{"compound": "rhombohedral Ta2W3(0001) surface", "space_group": "R-3m", "system": "13.9 Å film", "method": "HSE06", "remark": "doubtful: it includes the strain energy of another functional's geometry", "surface energy [J/m2]": 4.4}
{"compound": "A15 triniobium tin", "system": "In_Nb, 1 in 24", "method": "PBEsol", "density of states within about 0.4 eV of the Fermi level [states/eV per atom]": 0.933}
{"compound": "monoclinic Br2Cl4Rb2Zr", "space_group": "C2/m", "method": "r²SCAN", "calculated smallest direct gap [eV]": 3.565, "experiment": "Br2Cl4Rb2Zr (alloy, Fm-3m): optical gap = 3.78 eV (optical band gap)"}
{"compound": "monoclinic IS2SbSr(010) surface", "space_group": "P2_1/m", "system": "7.9 Å film", "method": "HISS", "calculated smallest direct gap [eV]": 2.922}
{"compound": "cubic MoPd12(001) surface", "space_group": "Im-3", "system": "3.7 Å film", "method": "WC", "remark": "doubtful: it includes the strain energy of another functional's geometry", "surface energy [J/m2]": 2.1}
{"compound": "tetragonal Ir2MgSc3(110) surface", "space_group": "P4/mmm", "system": "6.6 Å film", "method": "PBEsol", "remark": "doubtful", "density of states within about 0.2 eV of the Fermi level [states/eV per atom]": 0.885}
{"compound": "Y2RhSi2", "space_group": "C2/m", "system": "Pt substituting for Rh, 1 in 6", "method": "r2SCAN+SOC", "density of states within about 0.4 eV of the Fermi level [states/eV per atom]": 0.560}
{"compound": "K2FeC4O4", "space_group": "Fddd", "system": "Re substituting for Fe, 1 in 4", "method": "r2SCAN+rVV10", "calculated widest gap near the Fermi level [eV]": 2.018, "calculated gap between filled and empty levels [eV]": 0.275}
{"compound": "tetragonal Ge2NiPd2Ru(001) surface", "space_group": "P4_2/nmc", "system": "19.1 Å film", "method": "LDA", "work function [eV]": 5.0}
{"compound": "monoclinic ordered Sr0.5Ca0.5TaNO2", "space_group": "Pm", "method": "r²SCAN", "bulk modulus [GPa]": 160}
{"compound": "ScOsGe", "space_group": "P-62m", "system": "As substituting for Ge (next to 6 Os and 3 Sc), 1 in 9", "method": "AM05", "density of states within about 0.4 eV of the Fermi level [states/eV per atom]": 0.348}
{"compound": "tetragonal CuPt8", "space_group": "I4/mmm", "method": "SG4", "density of states within about 0.4 eV of the Fermi level [states/eV per atom]": 1.337}
{"compound": "monoclinic americium(II) iodide(001) surface", "space_group": "P2_1/c", "system": "7.6 Å film", "method": "HSE06", "electron affinity [eV]": 3.7}
{"compound": "triclinic HfNbZr3(010) surface", "space_group": "P-1", "system": "7.0 Å film", "method": "HSE06", "work function [eV]": 3.8}
{"compound": "Li2In4Bi2SeS3", "space_group": "C2", "method": "PET-OMAD-S (machine-learned potential)", "bulk modulus [GPa]": 35}
{"compound": "Ca2Au6Sb", "space_group": "P-3m1", "system": "(10-10) surface, 22.0 Å film", "method": "HISS", "work function [eV]": 3.8}